Computed values

Formula; Symmetry; System; Functional; Remark; Result; measured
Sr4SnTe5; I4/mmm; +0.75% uniaxial deformation along [001]; evGW0@PBEsol; -; theoretical lowest direct bandgap 1.274 eV; -
gahnite (ZnAl2O4); -; -; HSE06; -; theoretical band gap Eg 6.0 eV; -
Hf2TiO6; C2/m; -; BLYP; -; electron band mass 1.83 m_0; -
3R-MoS2; R3m; +2.4% shear strain between [1-100] and [0001]; LDA; -; theoretical lowest direct bandgap 1.829 eV; -
α-FeSi2; -; -; PBEsol+DMFT; -; "largest long-lived d-shell local moment in the paramagnetic state 0.184 μB; largest equal-time local magnetic moment of any d shell 1.572 μB; mass enhancement factor 1.346"; -
La2ScAg3; P4/mmm; -; HSE06; -; volume per atom 25 Å3/atom; -
MAX-phase Mn2GaC; -; -; PBEsol; -; lowest zone-centre optic mode frequency (negative when imaginary) 94.04 cm⁻¹; -
Mg3SSeTe; Imm2; -; r2SCAN; without LO-TO splitting; highest-frequency Γ mode without LO–TO splitting 336 cm⁻¹; -
Li2O; Fm-3m; +1.6% biaxial strain in the (110) plane; PBEsol; -; volume per atom 8 Å3/atom; unstrained Li2O (Fm-3m): volume = 8.18 Å³/atom (diffraction)
Ba3FeBi2O9; P-3m1; shear strain of +2.25% between the [11-20] and [1-100] directions; PET-OMat-S (machine-learned potential); -; "energy relative to the unstrained structure 1.564 meV atom⁻¹; τ 1.433 GPa"; -
MgHg5S5Se; Cm; -; PBEsol; -; bulk modulus B0 58 GPa; -
InSiS3; P-31m; +0.5% (0001) biaxial strain; r²SCAN+D4; -; "energy relative to the unstrained structure 0.557 meV atom⁻¹; direction-averaged in-plane stress σip (positive for tension) 0.805 GPa"; -
beta-V2O5; -; +2.4% uniaxial deformation along [100]; TPSS; -; theoretical band gap Eg 1.6 eV; unstrained V2O5 (Pmmn): band gap = 2.17 eV
GdIr2Ga2; I4/mmm; -; PBEsol; -; "elastic stiffness constant C13 116.7 GPa; elastic stiffness constant C33 221.5 GPa; elastic stiffness constant C44 50.67 GPa; largest on-site spin moment 6.988 μB; isotropic Poisson ratio (VRH) 0.336; longitudinal acoustic velocity (polycrystalline average) 4.124 km/s"; -
Nb5Mo; Cmmm; -; HSE06; doubtful: it relaxed to a cell whose proportions differ from the given one's by over 8%; lowest zone-centre optic mode frequency (negative when imaginary) 117.4 cm⁻¹; -
cubic perovskite SrGeO3; -; P = 10 GPa; MACE-MPA-0 (machine-learned potential); -; volume per atom 11 Å3/atom; SrGeO3 (C2/c) at ambient pressure: volume = 15.91 Å³/atom (293 K, diffraction)
TiPSe; Immm; -; HSE06; -; E_form -1.1 eV per atom; -
LiZnAs; P4/nmm; -; r²SCAN+rVV10; -; hole effective mass mh* harmonically averaged over directions 0.283 m_0; -
GeSi10C; P3m1; +0.75% biaxial strain in the (11-20) plane; MACE-MPA-0 (machine-learned potential); -; lowest zone-centre optic mode frequency (negative when imaginary) 58.57 cm⁻¹; -
NaSbOCl4; C2/m; -; HSE06+D3(BJ); -; lowest zone-centre optic mode frequency (negative when imaginary) 28.59 cm⁻¹; -
AgCr2BiBr8; I422; -; PBEsol; not the ground state; electron band mass 0.83 m_0; -
beta-Si3N4; P63/m; +1.12% shear strain between [0001] and [11-20]; GFN1-xTB (tight binding); -; lowest zone-centre optic mode frequency (negative when imaginary) 146.1 cm⁻¹; -
HfRuRhGa; F-43m; +1.5% (001) biaxial strain; HSE06; -; theoretical band gap Eg 0.0 eV; -
BaSr3Au4Sn2; C2; -; r2SCAN; -; "D_calc 8.383 g/cm3; average nearest-neighbor distance 3.021 Å; unit-cell parameter a 7.998 Å; lattice parameter b 9.256 Å; lattice constant c 8.001 Å; angle between the a and c axes of the conventional cell 107.6 °"; -